PtMn [P4/mmm], +2.25% uniaxial strain along [100]; HISS; calculated band gap: 0.00 eV [lab value: unstrained PtMn (P4/mmm): band gap = 0 eV (metallic, no gap)]
CrMn$_2$Co [Fm$\bar{3}$m], +2.4% biaxial strain in the (110) plane, other dimensions held; PBEsol+DMFT; calculated band gap: 0.00 eV
δ′-niobium nitride; DFT (PBEsol); calculated band gap: 0.00 eV [lab value: NbN (δ, cubic, Fm-3m): band gap = 0 eV (a metal, no gap)]
ordered HgS$_{0.25}$Se$_{0.5}$Te$_{0.25}$ [R3m], +0.75% biaxial strain in the (10-10) plane; HSE06 hybrid DFT; calculated band gap: 0.00 eV
Hf$_2$TaMoS$_8$ [P3m1]; HSE06 hybrid DFT; calculated band gap: 0.00 eV
Zr$_6$GeSb$_2$ [P$\bar{6}$2m], P-62m order with 50% unlike pairs; AM05; calculated band gap: 0.00 eV
LuTe [P-6m2], on the lattice of HfTe; OFR2; calculated band gap: 0.00 eV
AlIn$_5$Sb$_6$ [P31m]; HLE16; calculated band gap: 0.00 eV
Na$_2$MnS$_2$ [Ibam]; rMS-RPBEl (remark: not the ground state); calculated band gap: 1.16 eV
BaNiPb$_2$ [Cmcm], -0.5% uniaxial strain along [100]; DFT (PBEsol); calculated band gap: 0.00 eV
ordered Mg$_{0.2}$Hg$_{0.4}$Zn$_{0.4}$Te [C222$_1$]; M06-HF; calculated band gap: 5.82 eV
Se3S [P1]; HSE06+D3; calculated band gap: 2.32 eV
Ti3Te [Pm-3n]; HSE06 hybrid DFT; calculated band gap: 0.00 eV
rutile titanium dioxide [P4$_2$/mnm]; GFN1-xTB (tight binding); calculated band gap: 1.49 eV [lab value: band gap = 3.01 eV (rutile)]
ordered Ge$_{0.5}$Si$_{0.5}$O$_2$ [Fdd2], +3% uniaxial strain along [001], other dimensions held; HSE06 hybrid DFT; calculated band gap: 6.18 eV
In$_5$P$_2$Bi$_2$Sb [C2], +0.75% biaxial strain in the (001) plane; HSE06 hybrid DFT; calculated band gap: 0.00 eV
C$_{12}$H$_8$O$_2$S [C2/c], at 1 GPa; r²SCAN+D3(BJ); calculated band gap: 2.94 eV
C$_5$H$_{10}$N$_2$NiO$_8$ [P$\bar{1}$], at 2 GPa; DFT-LDA; calculated band gap: 1.27 eV
CdPbSSe [R3m]; HSE06 hybrid DFT; calculated band gap: 1.62 eV
Cd2Hg2Te3S [P1], -2% uniaxial strain along [001]; HSE03; calculated band gap: 0.54 eV
AgSn2Se3 [C2/c]; r2SCAN meta-GGA; calculated band gap: 0.00 eV
PdHBr$_6$ [C2/m]; HSE06+D3(BJ); calculated band gap: 0.00 eV
C$_4$H$_7$I$_2$NS$_2$ [Cc], at 5 GPa; HISS; calculated band gap: 3.61 eV
Zr3SiAs [Cmcm]; MGGAC; calculated band gap: 0.00 eV
Pd$_8$CuAg [P4/m]; HSE06 hybrid DFT; calculated band gap: 0.00 eV
LuNb2Al4 [I4/mmm], +3% biaxial strain in the (001) plane, other dimensions held; vdW-DF2; calculated band gap: 0.00 eV
Cd$_3$GeS$_3$Te [Amm2], -4.5% biaxial strain in the (001) plane; DD-r²SCANH; calculated band gap: 1.61 eV
MnFe$_3$Ni$_{12}$ [P4/mmm], on the lattice of MnPd3Ni12; r2SCAN meta-GGA; calculated band gap: 0.00 eV
C8H18N2O4 [C2/m], at 1 GPa; evGW0@r²SCAN; calculated band gap: 8.59 eV
aluminum tetraoxycarbide [Cmc2$_1$], +4.5% shear strain between [010] and [100]; evGW0@r²SCAN; calculated band gap: 6.31 eV
Co$_2$BiAsS$_2$ [P2$_1$]; HSE06 hybrid DFT; calculated band gap: 1.16 eV
SrPb$_2$Br$_6$ [R$\bar{3}$m]; r²SCAN0; calculated band gap: 4.26 eV